Simulation summary

[r²SCAN] Al1 As6 In5 (space group R3), neutral interstitial Cu atom (Cuᵢ), periodic cell with 24 atoms: calculated width of the largest electronic gap close to EF = 0.342 eV, calculated energy of the lowest unoccupied state relative to the highest occupied state = 0.000 eV
[DD-r2SCANH] B2 K1 O6 Ta1 (space group Pmn2₁), neutral K vacancy (V_{K}), periodic cell with 40 atoms (remark: doubtful: a hybrid seldom loses a moment, so this one has probably kept a false state from its start): calculated width of the largest electronic gap close to EF = 5.833 eV, calculated energy of the lowest unoccupied state relative to the highest occupied state = 0.000 eV, total magnetic moment per cell = 0.000 μB, maximum spin magnetic moment on a single atom = 0.132 μB
[PBEsol0] Ga5AlAs3Sb3 (space group Pm), neutral Al-on-Ga antisite (site 5 of 5), 24-atom cell: calculated width of the largest electronic gap close to EF = 0.960 eV, calculated energy of the lowest unoccupied state relative to the highest occupied state = 0.960 eV
[HSE] Ca1 Cl6 Na2 Pb1 (space group R3), S substitutional on Cl (S_{Cl}) (site 2 of 2), 1 out of 18: calculated width of the largest electronic gap close to EF = 3.034 eV, calculated energy of the lowest unoccupied state relative to the highest occupied state = 1.848 eV, total magnetic moment per cell = 1 μB, maximum spin magnetic moment on a single atom = 0.782 μB
[HSE] Ga5 P4 Sb1 (space group Cm), neutral Sb antisite on the Ga site (Sb_{Ga}) (site 4 of 5), periodic cell with 30 atoms: calculated width of the largest electronic gap close to EF = 0.808 eV, calculated energy of the lowest unoccupied state relative to the highest occupied state = 0.808 eV
[HSE] cubic antiperovskite Ca₃GeO, Ti substitutional on Ca (Ti_{Ca}), 1 out of 24 (remark: doubtful: a hybrid seldom loses a moment, so this one has probably kept a false state from its start): calculated width of the largest electronic gap close to EF = 0.366 eV, calculated energy of the lowest unoccupied state relative to the highest occupied state = 0.366 eV, total magnetic moment per cell = 0.000 μB, maximum spin magnetic moment on a single atom = 0.036 μB [experimental value: undoped Ca3GeO (Imma): band gap = 0.8 eV (powder, diffuse reflectance)]
[PBEsol+SOC] Mg1 O6 V2 (space group C2/m), Sc substitutional on vanadium (Sc_{V}), 1 out of 6 (remark: doubtful): calculated width of the largest electronic gap close to EF = 1.609 eV, calculated energy of the lowest unoccupied state relative to the highest occupied state = 0.000 eV
[HSE] Cl6 Rb1 Tl2 Y1 (space group R3): calculated width of the largest electronic gap close to EF = 5.316 eV, calculated energy of the lowest unoccupied state relative to the highest occupied state = 5.316 eV
[HSE] Ag2 Bi1 K4 Sb1 (space group Amm2), neutral Bi antisite on the Sb site (Bi_{Sb}), periodic cell with 32 atoms: calculated width of the largest electronic gap close to EF = 1.502 eV, calculated energy of the lowest unoccupied state relative to the highest occupied state = 1.502 eV
[DD-r2SCANH] Hg3 S4 Zn1 (space group P-43m), Cd substitutional on Zn (Cd_{Zn}), 1 out of 4: calculated width of the largest electronic gap close to EF = 0.972 eV, calculated energy of the lowest unoccupied state relative to the highest occupied state = 0.972 eV
[r2SCAN+D4] ZnC4H4O4 (space group C2), N substituting for C (3-fold site), 1 in 16 (remark: doubtful): calculated width of the largest electronic gap close to EF = 2.136 eV
[HSE] Al2 As4 Ga3 P1 (space group Cm): calculated width of the largest electronic gap close to EF = 1.964 eV, calculated energy of the lowest unoccupied state relative to the highest occupied state = 1.964 eV
[rVV10] 1T-PtS₂, Ru substitutional on Pt (Ru_{Pt}), 1 out of 9 (remark: doubtful): calculated width of the largest electronic gap close to EF = 0.274 eV [experimental value: undoped PtS2 (P-3m1): band gap = 0.95 eV (layer-type structure)]
[r2SCAN+rVV10] zinc blende InP, Te substitutional on In (Te_{In}), 1 out of 16: calculated width of the largest electronic gap close to EF = 0.799 eV, calculated energy of the lowest unoccupied state relative to the highest occupied state = 0.000 eV [experimental value: undoped InP (zinc blende, F-43m): band gap = 1.34 eV (300 K)]
[HSE] SnGeBi2Se5 (space group Cm), Ag substituting for Sn, 1 in 4 (remark: doubtful: the k-mesh, or the interpolation on it, may be too coarse): calculated width of the largest electronic gap close to EF = 0.623 eV
[vdW-DF2] Cd4 S1 Te4 Zn1 (space group Cm): calculated width of the largest electronic gap close to EF = 0.383 eV, calculated energy of the lowest unoccupied state relative to the highest occupied state = 0.383 eV
[DFT-LDA] In4Ga4Se7Te (space group P1): calculated width of the largest electronic gap close to EF = 0.288 eV, calculated energy of the lowest unoccupied state relative to the highest occupied state = 0.288 eV
[PBE0] MgZn2SSe2 (space group I-4m2), P substituting for Se, 1 in 10 (remark: doubtful): calculated width of the largest electronic gap close to EF = 1.975 eV
[HSE06+SOC] AlSb (space group F-43m), Hf substituting for Al, 1 in 27: calculated width of the largest electronic gap close to EF = 0.762 eV, total magnetic moment per cell = 0.996 μB, maximum spin magnetic moment on a single atom = 0.490 μB, max. abs. orbital moment on a single atom = 0.133 μB [experimental value: undoped AlSb (F-43m): band gap = 1.65 eV (300 K)]
[HSE] chalcopyrite CdSiAs₂ (space group I-42d), Mo substitutional on Cd (Mo_{Cd}), doped with 10% molybdenum: calculated width of the largest electronic gap close to EF = 1.146 eV, calculated energy of the lowest unoccupied state relative to the highest occupied state = 1.146 eV [experimental value: undoped CdSiAs2 (I-42d): band gap = 1.55 eV]
[HSE06+D3(BJ)] Cl2 I2 Nb1 (space group Immm), neutral I vacancy (V_{I}) (site 2 of 2), periodic cell with 40 atoms: calculated width of the largest electronic gap close to EF = 1.429 eV, total magnetic moment per cell = 1 μB, maximum spin magnetic moment on a single atom = 0.170 μB
[HSE] In1 N6 Sc3 Y2 (space group Pmmm), Mg substitutional on In (Mg_{In}), 1 out of 4: calculated width of the largest electronic gap close to EF = 1.371 eV, calculated energy of the lowest unoccupied state relative to the highest occupied state = 0.000 eV
[HSE] In2Ga3Al2Sb7 (space group Imm2), neutral In-on-Al antisite (site 2 of 2), 28-atom cell: calculated width of the largest electronic gap close to EF = 0.806 eV, calculated energy of the lowest unoccupied state relative to the highest occupied state = 0.806 eV
[HISS] Al2 In1 N4 Sc1 (space group C2/m), Pb substitutional on Al (Pb_{Al}), 1 out of 8: calculated width of the largest electronic gap close to EF = 2.249 eV, calculated energy of the lowest unoccupied state relative to the highest occupied state = 0.854 eV, total magnetic moment per cell = 1 μB, maximum spin magnetic moment on a single atom = 0.228 μB
[HSE06+D3(BJ)] Cd1 O3 Sn1 Zn1 (space group P2₁/m): calculated width of the largest electronic gap close to EF = 1.692 eV, calculated energy of the lowest unoccupied state relative to the highest occupied state = 1.692 eV
[DD-r2SCANH] O6 Sc2 Sr3 (space group I4/mmm), Ba substitutional on Sr (Ba_{Sr}) (8-fold site), 1 out of 9: calculated width of the largest electronic gap close to EF = 4.683 eV, calculated energy of the lowest unoccupied state relative to the highest occupied state = 4.683 eV
[r2SCAN0] I4 In1 Na1 Rb2 (space group P2/m), S substitutional on I (S_{I}) (next to 2 In, 1 Na and 3 Rb), 1 out of 16: calculated width of the largest electronic gap close to EF = 2.307 eV, total magnetic moment per cell = 1 μB, maximum spin magnetic moment on a single atom = 0.228 μB
[GGA-PBEsol] Cu2ZnSiS4 (space group Pmn21), B substituting for Si, 1 in 4: calculated width of the largest electronic gap close to EF = 1.528 eV, calculated energy of the lowest unoccupied state relative to the highest occupied state = 0.000 eV [experimental value: undoped Cu2ZnSiS4 (wurtz-stannite, Pmn21): band gap = 3.1 eV (indirect, E parallel to c, extrapolated to 0 K)]
[M06-SX] Ca6 O8 Ti1 (space group Fm-3m): calculated width of the largest electronic gap close to EF = 5.697 eV, calculated energy of the lowest unoccupied state relative to the highest occupied state = 5.697 eV
[r2SCAN0] BaLaNO (space group Pmc21), neutral La vacancy, 32-atom cell (remark: doubtful: the run may have ended in a false, metastable or unconverged electronic or spin state): calculated width of the largest electronic gap close to EF = 0.758 eV, calculated energy of the lowest unoccupied state relative to the highest occupied state = 0.000 eV
[EV93] Ba3 O9 Ti1 Zr2 (space group P-3m1), neutral O vacancy (V_{O}) (next to 2 Zr), periodic cell with 30 atoms (remark: doubtful: the moment doesn't fit the electron count, so bands are partly filled on this k-mesh): calculated width of the largest electronic gap close to EF = 1.204 eV, calculated energy of the lowest unoccupied state relative to the highest occupied state = 0.000 eV
[HSE] C33 O2 Si35 (space group P1), intermediate pair configuration (remark: doubtful: the cells may differ in a second way, such as a distortion that only some of them made, so their differences needn't come from the stated change): calculated width of the largest electronic gap close to EF = 1.142 eV, calculated energy of the lowest unoccupied state relative to the highest occupied state = 0.495 eV